Calculated properties

| Compound | Space group | System | Functional | Result | experimental value |
|---|---|---|---|---|---|
| LaAgOS | Cmme | - | AM05 | calculated smallest direct gap 1.851 eV | - |
| SnSi4C5 | P3m1 | - | HSE | calculated smallest direct gap 3.155 eV | - |
| YScIn2N4 | I4/mmm | at 16 GPa | TASK | calculated smallest direct gap 1.644 eV | - |
| zinc-blende indium phosphide | - | +1% (110) biaxial strain | r²SCAN0 | calculated smallest direct gap 2.291 eV; energy relative to the unstrained cell 2.181 meV/atom; mean in-plane stress, positive in tension 1.466 GPa | unstrained InP (F-43m): band gap 1.35 eV (300 K) |
| tetragonal AlBN<sub>2</sub> | P-4m2, No. 115 | - | HSE | calculated smallest direct gap 4.512 eV | - |
| BVO4 | I-4 | - | GGA-PBEsol | calculated smallest direct gap 2.994 eV | - |
| tetragonal Au<sub>2</sub>CdS<sub>4</sub>Sn | I-42m, No. 121 | - | HISS | calculated smallest direct gap 0.778 eV; hole mass (harmonic mean over directions) 0.261 m_e | - |
| zinc-blende magnesium selenide | F-43m, No. 216 | - | QSGW | calculated smallest direct gap 4.990 eV | band gap 4.05 eV (zinc blende, 300 K) |
| orthorhombic Bi<sub>2</sub>CsF<sub>7</sub> | Cmmm, No. 65 | - | GGA-PBEsol | calculated smallest direct gap 3.643 eV | - |
| tetragonal BrPZn<sub>2</sub> | I-42d, No. 122 | -1% strain applied along the [001] axis | RS-DDH | calculated smallest direct gap 3.041 eV | - |
| tetragonal ordered AgIn<sub>0.5</sub>Ga<sub>0.5</sub>Te<sub>2</sub> | I-4, No. 82 | - | optB86b-vdW | calculated smallest direct gap 0.175 eV | AgIn0.5Ga0.5Te2 (alloy, I-42d): band gap 1.14 eV (film, optical absorption) |
| rhombohedral ordered In<sub>0.4</sub>Al<sub>0.6</sub>As<sub>0.6</sub>P<sub>0.4</sub> | R3m, No. 160 | P = 1.5 GPa | r²SCAN | calculated smallest direct gap 1.987 eV | - |